Calculated properties

crystal & space group & system & method & remark & result & measured \\
\hline
LaLuCu$_{2}$O$_{2}$Te$_{2}$ & P4mm & - & TASK & - & calculated band gap 1.99 eV & - \\
Li$_{8}$Al & I4/mmm & on the lattice of Ag8Al & PBEsol & doubtful & density of states within about 0.2 eV of the Fermi level 0.383 states/eV per atom & - \\
LuTiGa & P4/nmm & - & MACE-MPA-0 (machine-learned potential) & doubtful: it relaxed to a cell whose proportions differ from the given one's by over 8% & volume 20.7 Å³ per atom & - \\
cubic CaF$_{2}$ & - & - & vdW-DF & - & calculated smallest direct gap 7.325 eV & smallest direct gap = 12.1 eV (far-UV reflectance) \\